DFT results

| compound | symmetry | case | functional | remark | result | lab value |
|---|---|---|---|---|---|---|
| R-manganese dioxide(001) | - | thickness t = 6.9 Å | PBEsol | not the ground state | nearest-neighbor distance averaged over all atoms 1.842 Å; z_max − z_min of the slab's atomic positions 6.490 Å; separation of the closest pair of atoms 1.772 Å | - |
| trigonal Ga3 P2 Sb1(11-20) | No. 156 | thickness t = 7.9 Å | LDA | - | electron affinity 4.35 eV | - |
| trigonal Hf1 Se1 Te1 | No. 156 | sheet, 2 layers thick | PBEsol | - | density of states N(E) averaged over approximately E_F ± 0.2 eV 0.188 states/eV per atom | - |
| Th2Ga | I4/mcm | - | PBEsol | - | density of states N(E) averaged over approximately E_F ± 0.4 eV 1.048 states/eV per atom | - |
| KSbO2 | C2/c | (001) surface, 11.5 Å film | LAK | - | electron affinity 2.31 eV | - |
| trigonal As2 In3 P1(11-20) | No. 156 | thickness t = 4.3 Å | PBEsol | - | valence band maximum below the vacuum level 5.19 eV | - |
| RbInBr4 | P21/c | (010) surface, 10.8 Å film | r²SCAN | - | calculated band gap 2.86 eV | - |
| La2Sb | I4/mmm | Pb substituting for Sb, 1 in 10 | LDA | - | substitution energy 1.29 eV | - |
| FeB-type hafnium monosilicide(100) | No. 62 | thickness t = 10.2 Å | WC | - | calculated band gap 0.00 eV | - |
| rhombohedral ordered CdI1.5Cl0.5 | No. 166 | - | MS2 | - | CBM effective mass 0.46 m₀ | - |
| cubic ordered Al0.75In0.25N | No. 215 | indium-site zinc (Zn_In), 1 out of 4 | PBE | - | cell length a 4.534 Å; average distance from the impurity site to the 4 nearest atoms 2.036 Å; relative change in mean atomic volume -1.572 % | - |
| B2 MnZn | Pm-3m | - | LDA | - | density of states N(E) averaged over approximately E_F ± 0.4 eV 0.695 states/eV per atom; largest on-site spin moment 3.375 Bohr magnetons | Mn0.50Zn0.50 (alloy, β1, CsCl type, Pm-3m): ordered moment 3.4 μB (for Mn, canted, total Mn moment, neutron diffraction) |
| hexagonal BN (boron nitride) | No. 187 | - | LDA | - | calculated band gap 4.19 eV | optical gap 6.04 eV (deep-UV cryogenic micro-photoluminescence of the exciton) |
| hexagonal C2 Nb1 Si1 | No. 186 | neutral silicon vacancy defect (Vac_Si), cell size N_atoms = 32 | PBEsol | - | density of states N(E) averaged over approximately E_F ± 0.4 eV 0.378 states/eV per atom | - |
| 4H-copper(0001) | - | thickness t = 14.5 Å | PW91 | - | density of states N(E) averaged over approximately E_F ± 0.2 eV 0.325 states/eV per atom | - |
| CoPtSi4 | P4/mmm | (101) surface, 6.4 Å film | PBEsol | - | surface energy 1.19 J/m2 | - |
| cubic ruthenium silicide RuSi2 | No. 225 | - | PBEsol | - | mean atomic volume 14.8 Å3/atom | - |
| trigonal calcium aluminum silicide CaAl2Si2 | No. 164 | biaxially strained by +1% in the (0001) plane | LDA | - | density of states N(E) averaged over approximately E_F ± 0.4 eV 0.158 states/eV per atom | - |
| bcc tungsten(110) | - | thickness t = 17.9 Å | PBEsol | - | surface energy 3.54 J/m2 | W (Im-3m): mean surface energy 2.9 J/m² |
| trigonal Mo1 S1 Se3 W1 | No. 156 | molybdenum-site bismuth (Bi_Mo), 1 out of 4 | HSE06 | - | calculated energy separation between the highest filled and lowest empty states 0.000 eV; largest on-site spin moment 0.285 Bohr magnetons | - |
| WN | P63/mmc | (10-10) surface, 9.8 Å film | PBE | doubtful: it includes the strain energy of another functional's geometry | surface energy 1.99 J/m2 | - |
| monoclinic Bi2 Sb2 Se1 Te5 | No. 6 | - | PET-OMat-S+D3(BJ) (machine-learned potential) | - | wavenumber of the lowest-lying optical phonon at the Brillouin zone centre (negative if imaginary) 39.89 cm-1 | - |
| VNbO4 | I-4m2 | (100) surface, 3.9 Å film | PBEsol | - | surface energy 0.64 J/m2 | - |
| ZB gallium arsenide | - | - | LDA | doubtful: it includes the strain energy of another functional's geometry | ΔH_f -0.29 eV atom⁻¹ | formation enthalpy -71 kJ/mol (298 K, thermochemical tables) |
| tetragonal titanium ruthenium oxide TiRuO4(100) | No. 113 | thickness t = 4.6 Å | PBEsol | - | WF 6.18 eV | - |
| 1T-TaS2 | P-3m1 | sheet, 1 layer | r²SCAN+D3(BJ) | - | calculated band gap 0.00 eV | - |
| SnSiO4 | Pmmm | - | LDA | doubtful: it includes the strain energy of another functional's geometry | ΔH_f -2.33 eV atom⁻¹ | - |
| cubic intermetallic Li2RhGa | No. 216 | neutral lithium vacancy defect (Vac_Li) (next to 4 Li and 4 Rh), 32-atom supercell, elemental reference states | PBEsol | - | E_form 1.18 eV | - |
| GeSiO4 | Cmmm | (100) surface, 9.2 Å film | PBE | - | valence band maximum below the vacuum level 7.76 eV | - |
| wurtzite magnesium selenide(11-20) | No. 186 | thickness t = 8.4 Å | PET-OMat-S (machine-learned potential) | - | surface energy 0.40 J/m2 | - |
| hexagonal niobium tungsten selenide NbWSe4 | No. 187 | selenium-site bismuth (Bi_Se) (next to 3 Nb), 25% Bi-doped | LDA | - | density of states N(E) averaged over approximately E_F ± 0.4 eV 0.249 states/eV per atom | - |
| hexagonal diamond Sn | P63/mmc | - | PET-OMat-S (machine-learned potential) | - | mean atomic volume 36.8 Å3/atom | Sn (I41/amd): volume 27.05 Å³/atom (diffraction) |